GFN1-xTB (tight binding) predicts that SnSi3C2Ge2 (Pm) (+1.6% isotropic strain within the (010) plane) has an electronic DOS in a window of about ±0.2 eV centered on the Fermi energy of 0.057 states/eV per atom, an energy relative to the unstrained structure of 6.286 meV atom⁻¹ and an average in-plane stress (σxx + σyy)/2 (tensile > 0) of 3.563 GPa. PBE0 predicts that Al3AsSb2 (P3m1) (+1.5% biaxial strain in the (11-20) plane) has a theoretical min. direct gap of 1.490 eV. PET-OMat-S (machine-learned potential) predicts that Sc2InAlN4 (Pmmm) (-1.5% biaxial strain in the (001) plane) has a mean atomic volume of 11.0 Å^3/atom. GFN1-xTB (tight binding) predicts that ordered WS1.5Se0.5 (P-3m1) (+1.2% isotropic strain within the (0001) plane) has a frequency of the lowest Γ-point optical mode (negative values denote imaginary frequencies) of 15.02 cm^-1. rev-vdW-DF2 gives B2NSb (P-6m2) (lattice parameters set to B2NAs values) a mean nearest-neighbour (NN) spacing of 1.764 angstrom and a mean bond length between the Sb site and its 3 nearest neighbours of 1.764 angstrom. r2SCAN meta-GGA gives Y2Zr2O5Se2 (I4/mmm) (at p = 4 GPa) an effective mass of electrons of 0.69 m_e. PBEsol+SOC gives TiNbGe4 (Amm2) (remark: doubtful: it includes the strain energy of another functional's geometry) an E_f of -0.38 eV atom⁻¹. MACE-MPA-0 (machine-learned potential) gives In2AlN3 (P-3m1) (uniaxial strain ε = +1.2% along [11-20]) a mean atomic volume of 11.5 Å^3/atom. HSE06 hybrid DFT gives SnF2Br2 (Cmmm) a theoretical min. direct gap of 2.700 eV. DFT-LDA predicts that InAlPSb (P3m1) has a mean atomic volume of 26.6 Å^3/atom. DFT (PBE) predicts that Tb7Cr4B9 (C2/m) has an E_f of 0.13 eV atom⁻¹. MACE-MPA-0 (machine-learned potential) predicts that Fe2Ni (I4/mmm) (initialized in the I4/mmm phase) has a mean atomic volume of 11.6 Å^3/atom. BLYP gives LiFePO4 (lithium iron phosphate) (Pnma) (uniaxial strain ε = +1% along [100]) (remark: not the ground state) a net magnetic moment μ of 0.57 μB/atom. In experiments on unstrained LiFePO4 (orthorhombic olivine, Pnma), the saturation moment per atom is 0.6286 μB (single crystal, in a saturating field, 5 K, pulsed-field magnetization). PET-OMat-S (machine-learned potential) gives ZnSiN2 (zinc silicon nitride) (P3m1) (+1.5% equibiaxial strain in (0001), other strain components zero) an energy relative to the unstrained structure of 5.846 meV atom⁻¹ and an average in-plane stress (σxx + σyy)/2 (tensile > 0) of 5.625 GPa. MACE-MPA-0 (machine-learned potential) predicts that ZrGe3O8 (Pm) has a mean atomic volume of 14.9 Å^3/atom. DFT (PBEsol) gives Co6ZrSiGe5 (P6mm) (+1.5% biaxial strain in the (0001) plane) (remark: doubtful: the average over energy may be far from the value at the Fermi level itself, and can even change the other way) an electronic DOS in a window of about ±0.4 eV centered on the Fermi energy of 0.716 states/eV per atom.